GGA-PBE predicts that CoZnOS (space group P3m1, trigonal) (under biaxial strain of -1.2% in the (0001) plane) has a computed VBM–CBM gap of 0.00 eV.
SCAN predicts that Cr2OSBr2 (space group Pmm2) has a computed VBM–CBM gap of 1.31 eV.
HSE06@PBE predicts that Li3GeC2 (space group Imm2, orthorhombic) has a computed VBM–CBM gap of 1.64 eV.
GW (G0W0@PBE) predicts that K6O2BrI (space group P4/mmm, tetragonal) has a computed VBM–CBM gap of 1.96 eV.
rev-vdW-DF2 predicts that AlB2N3 (space group Cm, monoclinic) (at a pressure of 2 GPa) has a computed VBM–CBM gap of 2.13 eV.
HSE06 hybrid DFT predicts that WCl6 (space group Im-3m) (+1% biaxial strain in the (001) plane) has a computed VBM–CBM gap of 2.60 eV.
GGA-PBE gives a two-dimensional structure of NiTe a computed VBM–CBM gap of 0.00 eV.
HSE06 hybrid DFT predicts that Cu2AlGaO4 (space group P-31m, trigonal) has a computed VBM–CBM gap of 2.98 eV. When CuAl0.5Ga0.5O2 (alloy, R-3m) is measured, the band gap is 2.84 eV (optical absorption).
optB88-vdW gives HfMoN2 (space group P-3m1, trigonal) (+0.75% uniaxial strain parallel to [1-100]) a computed VBM–CBM gap of 0.00 eV.
r2SCAN meta-GGA predicts that Zn6GaAl3O12 (space group Cm) (-1% biaxial strain in the (001) plane) has a computed VBM–CBM gap of 2.11 eV.
r2SCAN meta-GGA predicts that AlIn3Sb2As2 (space group Pm, monoclinic) has a computed VBM–CBM gap of 0.33 eV.
GGA-PBE predicts that PbZnTe2 (space group I4/mcm, tetragonal) (at a pressure of 8 GPa) has a computed VBM–CBM gap of 0.00 eV.
DFT-LDA gives Zr3TiSe8 (space group Pmm2) a computed VBM–CBM gap of 0.21 eV.
PBE+D3 gives Rb3Cl2Br (space group P-6m2, hexagonal) a computed VBM–CBM gap of 4.23 eV.
HSE06 hybrid DFT predicts that PbV2O6 (space group Pnma) (+3.6% shear strain between [001] and [010]) has a computed VBM–CBM gap of 3.17 eV. When unstrained PbV2O6 (Pnma) is measured, the band gap is 2.6 eV.
PBEsol+D3(BJ) gives CsSnCl2Br (space group P4/mmm, tetragonal) ((001)-plane biaxial strain: +3%, cell clamped out of plane) a computed VBM–CBM gap of 0.83 eV. In experiments on unstrained CsSnCl2Br (alloy, Pm-3m), the band gap is 2.42 eV (diffuse reflectance).
mBJ predicts that Cs2LiIrC6N6 (space group Fm-3m, cubic) has a computed VBM–CBM gap of 6.10 eV.
GGA-PBEsol gives WMo (space group Cmme, orthorhombic) (under biaxial strain of -0.8% in the (001) plane) a computed VBM–CBM gap of 0.00 eV.
HSE06 hybrid DFT gives beta-Si3N4 (space group P63/m) (-1.5% uniaxial strain along [0001]) a computed VBM–CBM gap of 5.96 eV. In experiments on unstrained Si3N4 (amorphous), the band gap is 5.0 eV (298 K).
GW (G0W0@PBE) predicts that 2H-WSe2 (under biaxial strain of -0.75% in the (0001) plane) has a computed VBM–CBM gap of 1.24 eV. Experimentally, unstrained WSe2 (P63/mmc) has a band gap of 1.2 eV (indirect).
r²SCAN+rVV10 gives GaGe2SbSe5 (space group P3m1, trigonal) (remark: doubtful: the gap is so narrow that the bands may be crossed or inverted) a computed VBM–CBM gap of 0.03 eV.
rSCAN gives a two-dimensional structure of TaInPBr a computed VBM–CBM gap of 0.00 eV.
GGA-PBE predicts that Al4Sb3P (space group Amm2) (Ima2 order) has a computed VBM–CBM gap of 0.38 eV.
DFT-LDA predicts that GeSiO4 (space group Cmmm) (+3% uniaxial strain along [010], other dimensions held) has a computed VBM–CBM gap of 2.52 eV.